Simulation summary

crystal, space group, system, lab value, theory, remark, result
Hf2V3Ni, R-3m, -, -, DFT-PBEsol, -, B0 171 GPa
Sn2Si3, Cm, -, -, DFT-r2SCAN, -, mean bond length between the Sn site and its 4 nearest neighbours 2.678 angstrom
In3AlN2SbP, Cm, -, -, SCAN, -, density of states within about 0.2 eV of the Fermi energy 0.092 states/eV per atom
In2Ga2Te5S, Cm, -, -, r2SCAN+D3(BJ), -, conduction-band effective mass 0.19 m_e
InGaAlAs3, Cc, -, -, DFT-HSE06, -, calculated band-gap energy 1.45 eV
LaGe5, Immm, -, -, DFT-HSE06, -, V/N 21.0 Å3/atom
In3P2As, P-3m1, -1% uniaxial strain along [0001], -, optB88-vdW, -, density of states within about 0.2 eV of the Fermi energy 0.513 states/eV per atom
monoclinic silicon arsenide, C2/m, pressure: 6 GPa, "SiAs (C2/m) at ambient pressure: band gap 1.45 eV (powder, diffuse reflectance)", rVV10, -, calculated direct band gap 0.532 eV
ScSeF, C2/m, "(001) biaxial strain, ε∥ = +2.25%, ε⊥ = 0", -, evGW@r2SCAN, -, calculated band-gap energy 4.19 eV
mohite (dicopper tin trisulfide), -, -, "volume 20.06 Å³/atom (293 K, diffraction)", N12, -, V/N 19.7 Å3/atom
LiAg2Al, Fm-3m, -, -, DFT-HSE06, -, density of states within about 0.2 eV of the Fermi energy 0.242 states/eV per atom; average Fermi velocity 13.72 10⁵ m/s
TiZr2Zn3, P4/mmm, -, -, SevenNet-l3i5 (machine-learned potential), doubtful: it relaxed to a cell whose proportions differ from the given one's by over 8%, V/N 17.7 Å3/atom
SrAlGaSe4, Ama2, -, -, DFT-PBEsol, -, shear modulus (VRH average) 20.66 GPa; isotropic Young's modulus in the Voigt–Reuss–Hill (VRH) scheme 51.45 GPa; Poisson's ratio νH in the Hill approximation 0.245; longitudinal acoustic velocity (polycrystalline average) 3.666 km/s; vt (polycrystal) 2.129 km/s
KLuIn2Br6, R3, -, -, DFT-r2SCAN, -, V/N 37.2 Å3/atom
KNbO3, Amm2, -1.6% biaxial strain in the (010) plane, "unstrained KNbO3 (orthorhombic perovskite, Amm2): highest zone-centre phonon 601 cm⁻¹ (ceramic, Raman)", DFT-r2SCAN, without LO-TO splitting, ω_max(Γ) 601 cm-1
alpha-iron disilicide, -, uniaxial strain ∥ [001]: -1%, -, DFT-HSE06, -, wavenumber of the lowest-lying optical phonon at the Brillouin zone centre (negative if imaginary) 232.1 cm-1